We ran r2SCAN on YMn2Si2 in I4/mmm and found that its average volume per atom is 15.8 Å3/atom.

When tantalum dioxychloride (TaO2Cl) in Cmcm is calculated with r2SCAN+rVV10, the average volume per atom is 15.8 Å3/atom.

When chromous chloride (CrCl2) in P-4m2 is calculated with r2SCAN+rVV10, the average volume per atom is 24.1 Å3/atom. Measurements on CrCl2 (Pnnm) find a volume of 23.00 Å³/atom (diffraction).

When LaScCu2 in P4/mmm is calculated with r2SCAN, the average volume per atom is 20.1 Å3/atom.

When K3AlS3 in C2/m is calculated with r2SCAN, the average volume per atom is 28.5 Å3/atom.

We ran r2SCAN on NaSbTeO6 in Imma and found that its average volume per atom is 14.6 Å3/atom.

When AgBe2InTe4 in I-4 is calculated with r2SCAN, the average volume per atom is 27.7 Å3/atom.

We ran r2SCAN on Li2ThN2 in P-3m1 and found that its average volume per atom is 13.0 Å3/atom. Experiment gives Li2ThN2 (P-3) a volume of 13.11 Å³/atom (diffraction).

When ZnHfS3 in Pnma is calculated with r2SCAN, the average volume per atom is 22.7 Å3/atom.

When NbRhSn in F-43m is calculated with r2SCAN, the average volume per atom is 19.5 Å3/atom. When NbRhSn (F-43m) is measured, the volume is 19.21 Å³/atom (diffraction).

When CoAuO2 in R-3m is calculated with r2SCAN+rVV10, the average volume per atom is 10.8 Å3/atom.

When LiBa3Pd6Ag2 in R-3m (spin-unpolarized) is calculated with r2SCAN, the average volume per atom is 21.0 Å3/atom.

We ran r2SCAN+rVV10 on Ag5Ga5Te6S4 in I-42d and found that its average volume per atom is 26.1 Å3/atom.

When PtIn in P6/mmm is calculated with r2SCAN, the average volume per atom is 20.5 Å3/atom.

When RhPtGe2 in Pmn21 is calculated with r2SCAN, the average volume per atom is 15.7 Å3/atom.

We ran r2SCAN on Zr3Ga9H in P-3m1 and found that its average volume per atom is 16.1 Å3/atom.